Calculated properties

Calculations on hexagonal Li3P [P63/mmc] (biaxially strained by +3% in the (0001) plane) with revPBE+D3(BJ) yield an energy relative to the unstrained structure of 10.33 meV atom⁻¹ and an average in-plane stress (tensile positive) of 3.983 GPa.
With PBE, we obtain for Sn2SSe [Pmm2] (-0.75% uniaxial strain along [001]) an a-axis lattice constant of 4.211 angstrom, a lattice constant b of 5.967 angstrom, a unit cell dimension c of 4.265 angstrom, a density of 5.398 g/cc, an average nearest-neighbor distance of 2.862 angstrom and a smallest first-neighbour distance of tin of 2.783 angstrom.
With LDA, we obtain for a free-standing 2D crystal of ordered TiS0.5Se1.5 (uniaxial strain of +0.75% in the sheet plane, transverse to the shortest primitive vector) an in-plane transverse strain of -0.127 %.
Calculations on Al2Ni9Pd [P4/mmm] (biaxially strained by -1% in the (001) plane) with WC (remark: doubtful) yield a magnetic moment of 0.2 μ_B/atom.
With PBE, we obtain for ZrHfMg2O6 [P4/mmm] (remark: doubtful: it includes the strain energy of another functional's geometry) a formation energy from the elements of -2.6 eV per atom.
Calculations on Ti3AuC [Pm-3m] with MACE-MPA-0 (machine-learned potential) yield a bulk modulus B of 177 GPa.
Calculations on Ta2C [Fd-3m] with PBE yield a density of 14.77 g/cc, an average nearest-neighbor distance of 2.186 angstrom, an a-axis lattice constant of 8.762 angstrom and an average Ta-site bond length (3 nearest neighbors) of 2.186 angstrom. As measured, Ta2C (hexagonal) has a density of 15 g/cm³.
With PBEsol, we obtain for FeLi2O3 [Cmc21] (biaxially strained by +2% in the (100) plane) a longest Li–neighbour distance in the first coordination sphere of 2.045 angstrom and an ε_zz (z normal to the (100) plane) of -1.237 %.
Calculations on MoNa2Cl3Br3 [R3m] with AM05 (remark: doubtful: it includes the strain energy of another functional's geometry) yield a formation energy from the elements of -1.2 eV per atom.
With r²SCAN, we obtain for NbWCr2N2 [P4/nmm] (+0.75% biaxial strain in the (100) plane) an electronic density of states near the Fermi level (within about 0.4 eV) of 0.387 states/eV per atom, an energy relative to the unstrained structure of 2.084 meV atom⁻¹ and an average in-plane stress (tensile positive) of 4.078 GPa.
Calculations on AlBNP [P-6m2] with PBE+D3(BJ) (remark: doubtful) yield a direction-averaged optical dielectric constant of 11.31.
With SCAN, we obtain for Sn4LiNaAs4 [P2/m] (biaxially strained by +0.8% in the (001) plane) an electronic density of states near the Fermi level (within about 0.2 eV) of 0.294 states/eV per atom.
With revPBE, we obtain for Ti4HgPbC2 [P-6m2] (-1% biaxial strain in the (11-20) plane) an electronic density of states near the Fermi level (within about 0.2 eV) of 0.390 states/eV per atom.
Calculations on GeSb2Se2Te2 [Imm2] (at 2 gigapascals) with PET-MAD-S 1.6 (machine-learned potential) yield a cell volume per atom of 29 A^3/atom.
With PBE, we obtain for SnSrPCl [R3m] a hole effective mass (harmonic mean over directions) of 0.924 m0.
With LDA, we obtain for Sn2VS6 [P-3m1] (under uniaxial strain of -2% in the [11-20] direction) a magnetic moment of 0.1 μ_B/atom.
Calculations on Hf2NS [Pmm2] with LDA yield a cell volume per atom of 14 A^3/atom.
With r²SCAN+rVV10, we obtain for NiTi2 [I4/mcm] an electronic density of states near the Fermi level (within about 0.2 eV) of 1.337 states/eV per atom.
With PBE, we obtain for Pd2AgBi [Fm-3m] a formation energy from the elements of -0.2 eV per atom.
Calculations on Ba4RbSb3O [I4/mcm] (biaxially strained by -2% in the (001) plane) with PBE yield an a-axis lattice constant of 8.873 angstrom, a unit cell dimension c of 16.86 angstrom, a density of 5.083 g/cc, an average nearest-neighbor distance of 2.865 angstrom, a smallest first-neighbour distance of oxygen of 2.547 angstrom and a longest O–neighbour distance in the first coordination sphere of 2.547 angstrom. As measured, unstrained Ba4RbSb3O (I4/mcm) has a = 8.937 Å (X-ray diffraction).
With PET-MAD-S 1.6 (machine-learned potential), we obtain for AlNi [R-3m] (+4.5% biaxial strain in the (0001) plane) a cell volume per atom of 13 A^3/atom. Experimentally, unstrained AlNi (Pm-3m) has a volume of 11.96 Å³/atom (diffraction).
Calculations on Pt3B [Pnma] with SCAN yield a calculated band gap of 0.0 eV.
With r²SCAN, we obtain for Pb3CdTe4 [I4/mmm] a cell volume per atom of 33 A^3/atom.
With HSE06, we obtain for Os2Sc2O7 [Fd-3m] a magnetic moment of 0.4 μ_B/atom.